Simulation summary

3C-SiC, W_Si, on 1 of 27 sublattice sites / PBEsol (remark: doubtful: the moment doesn't fit the electron count, so bands are partly filled on this k-mesh) / calculated widest band gap in the vicinity of the Fermi level 1.215 eV / calculated ε(lowest unoccupied) − ε(highest occupied) 0.000 eV; vs measured: undoped SiC (cubic, F-43m): band gap = 2.39 eV (300 K)
Ag2MnF6 (space group C2/m), O_F (site 2 of 2), dopant: O, 5.56% / HSE06 (remark: doubtful) / calculated widest band gap in the vicinity of the Fermi level 1.511 eV
cubic InP (space group F-43m), neutral O_i, 32-atom supercell / evGW0@r2SCAN / calculated widest band gap in the vicinity of the Fermi level 1.170 eV / calculated ε(lowest unoccupied) − ε(highest occupied) 1.170 eV; vs measured: undoped InP (F-43m): band gap = 1.34 eV (298 K)
La3SiN3O2 (space group Fmm2), F_O (14-fold site), on 1 of 8 sublattice sites / LDA / calculated widest band gap in the vicinity of the Fermi level 1.403 eV / calculated ε(lowest unoccupied) − ε(highest occupied) 0.000 eV
AgInGa4Te8 (space group C2) / r2SCAN / calculated widest band gap in the vicinity of the Fermi level 0.537 eV / calculated ε(lowest unoccupied) − ε(highest occupied) 0.537 eV
B4PAs2Sb (space group Cm) / RS-DDH / calculated widest band gap in the vicinity of the Fermi level 1.318 eV / calculated ε(lowest unoccupied) − ε(highest occupied) 1.318 eV
wurtz-stannite MgCu2SiS4, Te_S (site 2 of 3), on 1 of 16 sublattice sites / r2SCAN / calculated widest band gap in the vicinity of the Fermi level 1.913 eV / calculated ε(lowest unoccupied) − ε(highest occupied) 1.913 eV; vs measured: undoped MgCu2SiS4 (Pmn21): band gap = 3.2 eV (powder, UV/Vis/NIR diffuse reflectance)
Mg2C (space group Fm-3m), Pb substituting for Mg, 1 in 32 / HSE06 (remark: doubtful: the moment doesn't fit the electron count, so bands are partly filled on this k-mesh) / calculated widest band gap in the vicinity of the Fermi level 0.555 eV / calculated ε(lowest unoccupied) − ε(highest occupied) 0.000 eV / net spin magnetic moment per cell 0.750 μB / maximum atom-resolved spin moment 0.078 μB